Computed values

TiNbCo6 [P4/mmm] (-0.75% isotropic strain within the (001) plane) was studied in r2SCAN, where its lattice constant a equals 3.547 Å, its lattice constant c equals 7.185 Å, its density equals 9.079 g/cm³, its mean distance to the nearest neighbour equals 2.507 Å, its shortest distance from Nb to its first shell of neighbours equals 2.508 Å and its longest distance from Nb to its first shell of neighbours equals 2.543 Å.
Within PBE, ordered W0.5Mo0.5O3 [Cmm2] (uniaxial [100] strain of +2%) is found to have a lattice constant a of 11.02 Å, a lattice constant b of 10.83 Å, a lattice constant c of 3.887 Å, a density of 5.380 g/cm³, a mean distance to the nearest neighbour of 1.786 Å and a shortest distance from O to its first shell of neighbours of 1.749 Å.
ordered Al0.75Sc0.25N [P-43m] was studied in PBE, where its lattice constant a equals 4.531 Å, its density equals 3.248 g/cm³, its mean distance to the nearest neighbour equals 1.947 Å, its shortest distance from N to its first shell of neighbours equals 1.931 Å and its longest distance from N to its first shell of neighbours equals 2.061 Å.
Within PBEsol, La2YLuO6 [P3m1] is found to have a lattice constant a of 3.761 Å, a lattice constant c of 11.67 Å, a density of 7.405 g/cm³ and a mean distance to the nearest neighbour of 2.310 Å.
Experiment gives unstrained MgAuGa (P-62m) a = 7.368, c = 3.374 Å (296 K, X-ray diffraction). MgAuGa [P-62m] (-1% biaxial strain in the (11-20) plane) was studied in r2SCAN, where its lattice constant a equals 7.320 Å, its lattice constant c equals 3.352 Å, its density equals 9.233 g/cm³, its mean distance to the nearest neighbour equals 2.701 Å, its shortest distance from Mg to its first shell of neighbours equals 2.795 Å and its longest distance from Mg to its first shell of neighbours equals 3.352 Å.
In the lab, MgCuP (Pnma) shows a = 6.532, b = 3.835, c = 7.17 Å (X-ray diffraction, on the paper's own axes). Within PBEsol, MgCuP [Pnma] (-1% isotropic strain within the (100) plane) is found to have a lattice constant a of 6.500 Å, a lattice constant b of 3.776 Å, a lattice constant c of 6.974 Å, a density of 4.611 g/cm³, a mean distance to the nearest neighbour of 2.432 Å and a shortest distance from P to its first shell of neighbours of 2.364 Å.
Within LDA, Ag2PbSnO4 [P-3m1] (4 GPa) is found to have a lattice constant a of 3.350 Å, a lattice constant c of 12.64 Å, a density of 8.187 g/cm³, a mean distance to the nearest neighbour of 2.068 Å and a mean distance from the Sn site to its 6 nearest neighbours of 2.180 Å.
Within PBEsol, a sheet of TaMoS4 (-0.5% uniaxial strain in its plane, at right angles to a shortest lattice vector) is found to have a lattice constant a of 3.237 Å, a lattice constant b of 5.579 Å, a mean distance to the nearest neighbour of 2.412 Å, a height between the outermost atoms of 3.116 Å, a shortest distance from S to its first shell of neighbours of 2.406 Å and a longest distance from S to its first shell of neighbours of 2.446 Å.
SSeI4 [Cmmm] (2 GPa) was studied in rev-vdW-DF2, where its lattice constant a equals 10.48 Å, its lattice constant b equals 10.60 Å, its lattice constant c equals 3.744 Å, its density equals 4.939 g/cm³, its mean distance to the nearest neighbour equals 2.758 Å and its shortest distance from I to its first shell of neighbours equals 2.715 Å.
Within r2SCAN, ordered InAs0.25Sb0.75 [Amm2] is found to have a lattice constant a of 4.560 Å, a lattice constant b of 9.127 Å, a lattice constant c of 12.89 Å, a density of 5.567 g/cm³ and a mean distance to the nearest neighbour of 2.748 Å.
GePbCSn [P-4m2] (-2.4% isotropic strain within the (001) plane) was studied in PBE, where its lattice constant a equals 3.928 Å, its lattice constant c equals 12.30 Å, its density equals 7.184 g/cm³, its mean distance to the nearest neighbour equals 2.428 Å, its shortest distance from Sn to its first shell of neighbours equals 2.281 Å and its longest distance from Sn to its first shell of neighbours equals 2.611 Å.
SnGeTe2 [Cm] (+1.5% biaxial strain in the (001) plane) was studied in PBEsol, where its lattice constant a equals 7.613 Å, its lattice constant b equals 4.357 Å, its lattice constant c equals 7.403 Å, its density equals 6.426 g/cm³, its mean distance to the nearest neighbour equals 2.897 Å and its shortest distance from Te to its first shell of neighbours equals 2.836 Å.